Compound, Space group, Case, lab value, Method, Remark, Result
LaLi5F8, I-4m2, -, -, r2SCAN, -, "calculated direct gap Eg,dir 7.709 eV"
Sc2InBN4, Pm, -, -, SOGGA, without LO-TO splitting, maximum zone-center phonon frequency (no LO-TO splitting) 1074 1/cm
titanium trisulfide (TiS3), Cmcm, -, TiS3 (P21/m): band gap = 1.3 eV, HSEsol, -, "calculated direct gap Eg,dir 0.937 eV"
TaAu, Cmme, -, -, LAK, -, volume per atom 18.6 Å³ per atom
ScHfAg4, P4/mmm, -, -, HSE06, without LO-TO splitting, maximum zone-center phonon frequency (no LO-TO splitting) 211 1/cm
Cd2PbS2Te, Imm2, lattice parameters set to Cd2HgS2Te values, -, HSE06, -, calculated E_gap 1.66 eV
Zn2Mg2SeTe3, R3m, +1% uniaxial strain along [11-20], -, GW (G0W0@r2SCAN), -, calculated E_gap 2.75 eV
sodium thioarsenate (Na3AsS4), Pmn2_1, -, -, PET-OMAD-S+D3(BJ) (machine-learned potential), -, heat of formation -0.77 eV per atom
CoNiAl4, P4/mmm, -, -, MS-PBEl, -, calculated E_gap 0.00 eV
CaMg5As4, P-3m1, "-4.5% biaxial strain in the (10-10) plane, other dimensions held", -, r2SCAN+rVV10, -, "calculated direct gap Eg,dir 2.169 eV"
Cu4SiP, R-3m, -, -, HSE06, -, c33 181.3 GPa; c44 38.05 GPa; Poisson's ratio (Hill) 0.352; polycrystalline P-wave velocity 5.162 km s⁻¹; shear sound speed (polycrystalline) 2.464 km s⁻¹; ΘD (elastic) 342.6 K
Y2NiZnSi2, Pmm2, at p = 5 GPa, -, r2SCAN+rVV10, -, volume per atom 17.9 Å³ per atom
Cu2CdSnSe3S, Cm, -, -, HSE06, -, volume per atom 24.0 Å³ per atom
PbCdSn2Se4, P2/m, -, -, LDA, -, calculated E_gap 0.00 eV
V2WMo, Fm-3m, at p = 3 GPa, -, r2SCAN, -, density of states N(E) averaged over approximately EF ± 0.2 eV 0.748 states/eV per atom; mean carrier speed at the Fermi energy 6.059 10⁵ m/s
SnGe3S4, Pm, biaxially strained by -1.2% in the (001) plane, "Ge0.75Sn0.25S (Pnma): smallest direct gap = 1.43 eV (nanostructure, diffuse reflectance)", HSE06, -, "calculated direct gap Eg,dir 1.535 eV"
α-bismuth ferrite, -, "+2% (10-10) biaxial strain, out-of-plane dimension fixed", -, HSE06, -, mean nearest-neighbour distance 1.995 angstrom; minimum distance from O to its nearest neighbors 1.944 angstrom; distance from oxygen to the furthest atom in its first coordination sphere 2.680 angstrom
Ba4Li3AgAs4, Imm2, -, -, r2SCAN+rVV10, -, volume per atom 27.0 Å³ per atom
CdZnSeTe, I2_12_12_1, at p = 8 GPa, -, PBEsol, -, volume per atom 24.7 Å³ per atom
AuCoTe2, P6_3/mmc, -, -, BLYP+U, -, volume per atom 27.4 Å³ per atom
yttrium niobate (YNbO4), Cmmm, -, -, RPA@r2SCAN, -, heat of formation -3.22 eV per atom
La2TeSeHF, Imm2, -, -, PET-MAD-S 1.6 (machine-learned potential), -, shear sound speed (polycrystalline) 2.445 km s⁻¹; ΘD (elastic) 287.9 K
A15 Cr3Ge, -, -, -, SevenNet-l3i5 (machine-learned potential), without LO-TO splitting, maximum zone-center phonon frequency (no LO-TO splitting) 320 1/cm
CdPbAsSb, Cc, -, -, r2SCAN, -, density of states N(E) averaged over approximately EF ± 0.2 eV 0.057 states/eV per atom
Mo2Co3Ag, P-6m2, -, -, r2SCAN-L, doubtful: it includes the strain energy of another functional's geometry, heat of formation 0.31 eV per atom
Cs2CaH4, I4/mmm, -, -, WC, -, heat of formation -0.53 eV per atom
ZnCdGa4O8, C2/m, -, -, GFN1-xTB (tight binding), -, shear sound speed (polycrystalline) 2.490 km s⁻¹; ΘD (elastic) 368.3 K
Ag2Ga2Te3S, C2, -, -, HSE06, -, mean S–neighbor distance (4 nearest neighbors) 2.455 angstrom; mean Te–neighbor distance (4 nearest neighbors) 2.719 angstrom
Na3HF2, Immm, "+1.6% uniaxial strain along [001], other dimensions held", -, HLE16, -, average high-frequency dielectric constant 1.829; long-wavelength refractive index n∞ averaged over polarisation directions 1.352
LaYZn2In2, P-3m1, -, -, PET-OMAD-S (machine-learned potential), -, Voigt–Reuss–Hill shear modulus 37.18 GPa; modulus of elasticity (Hill average) 93.02 GPa; c11 128.5 GPa; c12 42.19 GPa; c13 38.01 GPa; c33 81.42 GPa
Ga3AlSbAs3, Pmm2, -, -, LDA, -, heat of formation -0.27 eV per atom
CdSe, Cmc21, -, CdSe (P63mc): volume = 28.05 Å³/atom (diffraction), LDA, -, volume per atom 27.1 Å³ per atom